First-principles data

Within SevenNet-0 (machine-learned potential), ordered Mg0.25Cd0.75Se0.5Te0.5 in P3m1 is found to have a lowest optical phonon frequency at Γ (imaginary shown as negative) of 24.00 1/cm.
Within r²SCAN+rVV10, Si3Ge2 in R-3m is found to have an electronic density of states near the Fermi level (within about 0.2 eV) of 0.405 states/eV per atom.
Within PET-MAD-S 1.6 (machine-learned potential), zinc-blende AlAs in F-43m is found to have a bulk modulus K of 68 GPa. In experiments on AlAs (F-43m), the bulk modulus is 75.3 GPa.
gamma-Ag5Zn8 (uniaxially strained by -3% along [111]) was studied in GGA-PBEsol, where its uniaxial normal stress (compression negative) equals -3.785 GPa.
ordered Hf0.5Ti0.5O2 in I-4m2 (under biaxial strain of +0.8% in the (001) plane) was studied in DFT-LDA, where its perpendicular strain ε_⊥ along the (001) normal equals -1.079 %.
gallium arsenide in P6_3/mmc was studied in GFN1-xTB (tight binding), where its volume equals 19.8 A^3/atom. In experiments on GaAs (F-43m), the volume is 22.59 Å³/atom (diffraction).
CuBiO2 in P3m1 was studied in MACE-MPA-0 (machine-learned potential), where its lowest optical phonon frequency at Γ (imaginary shown as negative) equals -97.41 1/cm.
lithium gallate in I4_1/amd was studied in MACE-MPA-0+D3(BJ) (machine-learned potential), where its volume equals 8.7 A^3/atom. Experimentally, LiGaO2 (Pna21) has a volume of 10.75 Å³/atom (diffraction).
Within HSE06 hybrid DFT, Pb4SSe3 in I4/mmm (remark: doubtful: it includes the strain energy of another functional's geometry) is found to have a total energy with respect to the Pmm2-ordered phase of 0.221 meV per atom.
Within MACE-MPA-0 (machine-learned potential), B27 titanium monosilicide (uniaxially strained by -1.5% along [010]) is found to have a lowest optical phonon frequency at Γ (imaginary shown as negative) of 133.4 1/cm.
the Hg-In compound HgIn in R-3m (under biaxial strain of -2.4% in the (0001) plane) was studied in r²SCAN+SOC, where its volume equals 24.5 A^3/atom. In the lab, unstrained HgIn (R-3m) shows a volume of 24.12 Å³/atom (diffraction).
Within PET-MAD-S 1.6 (machine-learned potential), lithium silver chloride (LiAgCl2) in I4_1/amd is found to have a second-order elastic constant C44 of 8.32 GPa, a ν (Hill average) of 0.368, a longitudinal sound speed in the polycrystalline material of 3.800 km s⁻¹, a transverse wave speed c_T in a polycrystalline solid of 1.738 km s⁻¹ and an elastic-constant Debye temperature T_D of 216.3 K.
A15 Mo3Al in Pm-3n (+2.4% biaxial strain in the (001) plane) was studied in LDA (VWN), where its electronic density of states near the Fermi level (within about 0.2 eV) equals 0.470 states/eV per atom.
the Fe-Pd-Pt compound FePd2Pt in Pmmm (lattice fixed to that of FeCo2Pt) was studied in GGA-PBE, where its electronic density of states near the Fermi level (within about 0.2 eV) equals 0.974 states/eV per atom, its average band velocity magnitude at E_F equals 3.351 10⁵ m/s, its spin polarization around the Fermi energy equals -8.17 % and its largest single-site spin moment (m_max) equals 2.803 μ_B.
Within GGA-PBE, ordered Na0.5K0.5HS in Pccm (remark: doubtful) is found to have a reciprocal of the direction-averaged inverse hole effective mass of 1.625 mₑ.
wurtzite beryllium selenide (under biaxial strain of +3% in the (0001) plane) was studied in GGA-PBEsol, where its static dielectric constant equals 7.9.